Compound & Space group & Method & Remark & Volume [Å³ per atom] & experiment \\
\hline
rhombohedral KErTe$_2$ & R$\bar{3}$m & DFT-r2SCAN & - & 35.5 & volume 34.06 Å³/atom (diffraction) \\
cubic BaCaRuAlO$_6$ & F$\bar{4}$3m & MACE-MPA-0 (machine-learned potential) & not the ground state & 12.0 & - \\
orthorhombic BaBiCuS$_3$ & Cmcm & DFT-r2SCAN & - & 24.1 & - \\
monoclinic Y$_6$P$_2$As$_3$Sb & C2/m & PET-OMat-S (machine-learned potential) & - & 24.9 & - \\
rhombohedral SrGeH$_6$ & R$\bar{3}$m & DFT-r2SCAN & - & 10.3 & - \\
LiNbO3-type ZnTiO3 & R3c & WC & - & 10.3 & - \\
orthorhombic lead cyanamide & Pnma & rev-vdW-DF2 & - & 15.8 & PbCN2 (Pna21): volume 15.75 Å³/atom (diffraction) \\
cubic MnFe$_2$Si & Fm$\bar{3}$m & DFT-r2SCAN & - & 10.7 & volume 10.92 Å³/atom (diffraction) \\
Na2MoCl2F4 & C2/m & DFT-PBEsol & - & 18.7 & - \\
tetragonal HfRhNiZn & I$\bar{4}$m2 & DFT-PBEsol & - & 14.2 & - \\
FeCo2Al3 & P4/mmm & DFT-r2SCAN & - & 11.4 & - \\
orthorhombic Al$_2$Se$_2$Te & Immm & MACE-MPA-0 (machine-learned potential) & - & 24.1 & - \\
Ag2GeO3 & Cmc21 & DFT-r2SCAN & - & 14.3 & - \\
orthorhombic Ti$_2$Pt$_3$ & Cmcm & DFT-PBEsol & - & 15.3 & - \\
RhPt2Ni5 & I4/mmm & MACE-MPA-0 (machine-learned potential) & - & 12.7 & - \\
trigonal ordered SrNi$_2$Ge$_{0.5}$Si$_{0.5}$ & P$\bar{3}$m1 & DFT-PBEsol & - & 18.3 & - \\